Compound, Symmetry, Case, Method, Remark, Result, expt.
RuGa2, Fddd, at 1.5 GPa, revPBE0, -, mean atomic volume 14 Å³/atom, -
Ga2CaS3Se, P1, -, SevenNet-l3i5 (machine-learned potential), -, min. optical phonon freq. at Γ (imag. as negative) 78.72 1/cm, -
SrFeN, P4/nmm, -, r2SCAN+SOC, -, magnetic moment 1.0 μB per atom, -
Mo8Al3B (molybdenum aluminum boride), P422, -, HSE06, -, formation energy from the elements 0.0 eV atom⁻¹, -
Zn2CdSeTe2, P3m1, -, Stillinger-Weber (force field), -, mean atomic volume 28 Å³/atom, -
Rb4RuO4, C2/m, -, r2SCAN+rVV10, doubtful, directionally averaged hole effective mass (harmonic mean) 5.671 m0, -
ordered PbSnSe0.5S0.5Te, P2/m, -, GAM, -, formation energy from the elements -0.3 eV atom⁻¹, -
K2LuInO4 (potassium lutetium indium oxide), P2/m, -, PBEsol, doubtful, directionally averaged hole effective mass (harmonic mean) 1.542 m0, -
ordered YHf0.75Zr0.25Bi, C2/m, -, MS-PBEl, -, N(E) within ~0.4 eV of EF 0.928 states/eV per atom, -
Cs2CdZrO4, I-4, -, LDA, without LO-TO splitting, maximum zone-center phonon frequency (no LO-TO splitting) 752 1/cm, -
Mg4N2BrI, R-3m, -, r2SCAN+SOC, -, mean atomic volume 16 Å³/atom, -
AgCuGeS2Te, Cm, -, HSE06, -, calculated band-gap energy 1.2 eV, -
MoAg3, Pmmm, -, PET-OMat-S (machine-learned potential), -, mean atomic volume 17 Å³/atom, -
double perovskite NbScBa2O6, -, -, SevenNet-l3i5 (machine-learned potential), -, formation energy from the elements -3.1 eV atom⁻¹, -
SrSnSeO6, P312, -, HSE06, -, bulk elastic modulus 107 GPa, -
Ti2HfGeO8, Cmmm, -, PBEsol, without LO-TO splitting, maximum zone-center phonon frequency (no LO-TO splitting) 801 1/cm, -
ordered In0.8Ga0.2As, Imm2, "under uniaxial strain of -3% in the [100] direction, other dimensions fixed", HSE06, -, calculated band-gap energy 0.5 eV, "In0.8Ga0.2As (alloy, zinc blende, F-43m): band gap = 0.55 eV (film, 77 K, photoluminescence)"
intermetallic Cu3Al5, P-6m2, lattice fixed to that of Ag3Al5, optB86b-vdW, -, N(E) within ~0.2 eV of EF 0.355 states/eV per atom, -
AlIn5P4As2, P3m1, -, r2SCAN, -, mean atomic volume 26 Å³/atom, -
AlBN2, P-4m2, -, PBEsol, -, mean atomic volume 8 Å³/atom, -
CS2, Cmce, at 1.5 GPa, HSE06+D3, -, longest center-to-vertex distance in the C coordination polyhedron 1.541 Å; ΔV/V -19.31 %, -
CaRaBaSO6, F-43m, -, vdW-DF2, -, effective mass of electrons 0.49 m0, -
Zr4CN2O, P2/m, -, HSE06, -, calculated band-gap energy 0.0 eV, -
intermetallic V3Rh, Pm-3n, -, HSE06, "doubtful: the average over energy may be far from the value at the Fermi level itself, and can even change the other way", N(E) within ~0.2 eV of EF 0.359 states/eV per atom, -
barium orthothiosilicate, P2_1/m, -, AM05, doubtful: it includes the strain energy of another functional's geometry, formation energy from the elements -1.6 eV atom⁻¹, -
RbMgTlF4, I4mm, -, HSE06, -, calculated minimum direct band gap 5.350 eV, -
TiRbKF4Cl2, Cm, -, LDA, -, mixing energy relative to Rb2TiF4Cl2 and K2TiF4Cl2 in the C2/m structure 3.707 meV per atom, -
ZrTaSi (zirconium tantalum silicide), P4/nmm, -, r2SCAN, -, directionally averaged bare plasma frequency 4.209 eV; ab-plane unscreened plasma frequency 4.786 eV; Drude ħω_p (c-axis component) 2.710 eV; ⟨ρλ⟩ (orientational average) 17.04 10⁻¹⁶ Ω m²; product of resistivity and electron mean free path in the ab plane 13.80 10⁻¹⁶ Ω m²; c-axis resistivity–mean free path product 32.13 10⁻¹⁶ Ω m², -
Li2CdF6 (lithium cadmium fluoride), Fm-3m, -, r2SCAN, "doubtful: a missing or small moment may come from starting with too little spin, or none", N(E) within ~0.2 eV of EF 0.711 states/eV per atom, -
intermetallic PtPd, P6_3/mmc, lattice fixed to that of PtAu, BLYP, -, N(E) within ~0.2 eV of EF 2.399 states/eV per atom; mean Fermi velocity ⟨vF⟩ 2.369 10⁵ m/s, -
tetragonal yttrium disilicide, -, under uniaxial strain of +1.5% in the [100] direction, PBEsol, -, min. optical phonon freq. at Γ (imag. as negative) 99.16 1/cm, -
ordered Ca2LaAl0.5In0.5O, I4/mmm, -, MACE-MPA-0 (machine-learned potential), -, min. optical phonon freq. at Γ (imag. as negative) 49.43 1/cm, -